Calculated properties

formula & symmetry & system & method & calculated band gap [eV] & experimental value \\
\hline
TiSiC$_{2}$ & P-4m2, tetragonal & - & HSE06 hybrid DFT & 1.07 & - \\
LiAlTe$_{2}$ & I-42d, tetragonal & - & HSE06 hybrid DFT & 3.08 & - \\
zinc-blende ZnSe & F-43m & at 0.5 GPa & AM05 & 1.35 & ZnSe (F-43m) at ambient pressure: band gap = 2.69 eV (bulk, UV-Vis absorption) \\
Au & Fm-3m & - & DFT (PBE) & 0.00 & band gap = 0 eV (a metal, no gap) \\
Nb2AlC MAX phase & P63/mmc & on the lattice of Nb2GaC & WC & 0.00 & unstrained Nb2AlC (P63/mmc): band gap = 0 eV (a metal, no gap) \\
CsCl-type CoAl & - & +2.25% uniaxial strain along [110], other dimensions held & BLYP & 0.00 & unstrained CoAl (Pm-3m): band gap = 0 eV (metallic, no gap) \\
NaInO$_{2}$ & R-3m, rhombohedral & +3.6% biaxial strain in the (0001) plane & HSE06@PBE & 3.19 & unstrained NaInO2 (rhombohedral delafossite, R-3m): band gap = 3.9 eV (powder, diffuse reflectance spectroscopy) \\
w-BN & P6$_{3}$mc, hexagonal & - & GW (G0W0 from PBE) & 6.72 & BN (phase not stated): band gap = 6.4 eV (300 K, indirect) \\
WNi & Pm-3m, cubic & on the lattice of WMo & optB88-vdW & 0.00 & - \\
Li$_{2}$RhIn & F-43m, cubic & on the lattice of Li2AgIn & DFT (PBEsol) & 0.00 & - \\
Ca$_{2}$Pb & Fm-3m, cubic & - & HSE06 hybrid DFT & 0.96 & Ca2Pb (phase not stated): band gap = 0.46 eV (298 K, from conductivity slope or optical absorption edge, not stated which) \\
LaLuS2 & P4/mmm & - & DFT (PBEsol) & 0.00 & - \\
LiGa$_{2}$ & Fm-3m, cubic & - & PW91 & 0.00 & - \\
B1 NaF & - & - & WC & 6.28 & band gap = 11.5 eV \\
NaCl-type MgSe & - & at 3 GPa & PW91 & 1.85 & MgSe (zinc blende, F-43m) at ambient pressure: band gap = 4.05 eV (300 K) \\
PdTe$_{2}$ & P-3m1, trigonal & +1.6% biaxial strain in the (0001) plane & DFT (PBE) & 0.00 & unstrained PdTe2 (P-3m1): band gap = 0 eV (a metal, no gap) \\
3C-SiC & F-43m, cubic & - & r2SCAN meta-GGA & 1.72 & band gap = 2.2 eV (β (cubic, diamond-type)) \\
geikielite (MgTiO3) & R-3 & - & LDA+U & 3.84 & band gap = 3.7 eV (298 K) \\
GeC & R-3m, rhombohedral & +2.4% uniaxial strain along [0001], other dimensions held & GLLB-SC & 0.65 & - \\
Cs$_{2}$AgBiBr$_{6}$ & Fm-3m, cubic & - & DFT (PBEsol) & 1.07 & band gap = 2.19 eV (double perovskite, earlier high-pressure experiment) \\
HAlO2 & Pmn21 & +3% biaxial strain in the (001) plane, other dimensions held & GW (G0W0 from PBE) & 7.99 & - \\
chalcopyrite-type LiPN$_{2}$ & - & at 15 GPa & PBE0@PBE & 5.68 & - \\
W$_{2}$RuAl$_{5}$ & P4/mmm, tetragonal & - & LAK & 0.00 & - \\
TiTaW2 & P4/mmm & - & DFT (PBE) & 0.00 & - \\